DFT results

O5 Sr1 V2 (Pmmn); HSE06; formation enthalpy: -2.9 eV/atom
C6H14P4O4Te2 (P-1), (001) plane strained biaxially by +1.2%; r2SCAN+D3(BJ); average electron effective mass: 0.96 m_e
tellurium trioxide (P-42_1c); LDA; calculated band gap E_g: 0.2 eV; vs measured: TeO3 (R-3c): optical gap = 3.1 eV (at an unstated temperature, by diffuse reflectance)
Co1 Fe3 Mn3 Pt1 (P4mm), (001) plane strained biaxially by -0.75%; PBEsol (remark: doubtful); volume per atom: 11 Å3/atom
Al1 Co3 Mn5 Nb3 (P3m1); optB86b-vdW; near-Fermi-level density of states (DOS, window half-width ≈ 0.4 eV): 1.235 states/eV per atom
Mo1 Nb3 Ru2 (P4/mmm), uniaxial strain ε = +1.5% along [001]; r2SCAN; optical reflectivity at a wavelength of 589 nm: 64.41 %; optical constant n at 589 nm: 4.407; imaginary part of the refractive index at 589 nm: 4.505; optical constant n at 193 nm: 0.971; imaginary part of the refractive index at 193 nm: 3.121
F6 Mg1 Mo1 (Fm-3m); PBEsol; formation enthalpy: -2.8 eV/atom
Mo3InO9 (P6mm), +1.2% uniaxial strain along [0001]; HSE06; calculated band gap E_g: 0.0 eV
Ru1 Ta15 (Pm-3m); PET-OMat-S (machine-learned potential); formation enthalpy: -0.1 eV/atom
La1 Si8 Zr7 (Cm); TM (remark: doubtful: it includes the strain energy of another functional's geometry); formation enthalpy: -1.0 eV/atom
Nb1 O7 Sc1 Ti2 (Cmcm); PBEsol; formation enthalpy: -2.9 eV/atom
HfTiV2Se2Te6 (P1); rVV10; magnetization M: 0.2 μB/atom
YZr4O10 (I4/m), +3% shear strain between [110] and [001]; r2SCAN; near-Fermi-level density of states (DOS, window half-width ≈ 0.4 eV): 0.516 states/eV per atom; energy difference ΔE with respect to the unstrained lattice: 2.158 meV atom⁻¹; shear stress τ: 2.017 GPa
F1 Nd1 S1 (P4/nmm); HSE06; largest on-site spin moment: 2.839 μ_B; median photon energy hν for optical transitions: 7.376 eV
Cd2Hg3S2Te3 (Imm2), at 6 GPa; WC; near-Fermi-level density of states (DOS, window half-width ≈ 0.2 eV): 0.339 states/eV per atom
CaMn2P2 (I4/mmm), +0.5% biaxial strain in the (001) plane; r2SCAN; magnetization M: 0.6 μB/atom
Ag7Cu (R-3m), -2% biaxial strain in the (0001) plane; r2SCAN; strain component in the direction normal to (0001): 1.839 %
ordered ScAs0.5Sb0.5 (R-3m); r2SCAN; near-Fermi-level density of states (DOS, window half-width ≈ 0.4 eV): 0.164 states/eV per atom; ΔE relative to the P4/mmm configuration: -49.25 meV atom⁻¹
Ba1 F6 Na1 Ni1 (C2); HSE06; calculated band gap E_g: 2.8 eV
ordered MgS0.8Te0.2 (I-4); TPSS; calculated band gap E_g: 3.1 eV
CsLaS2 (R-3m); PBEsol (remark: without LO-TO splitting); highest Γ-point phonon frequency: 240 cm^-1
BaVP2 (P4/nmm); PET-OMat-S (machine-learned potential) (remark: without LO-TO splitting); highest Γ-point phonon frequency: 445 cm^-1
As4 Ga1 In2 Sb1 (I-42m); MACE-MPA-0 (machine-learned potential); bulk modulus B: 46 GPa
Sn2SSe3 (Cm); r2SCAN+D3(BJ); volume per atom: 32 Å3/atom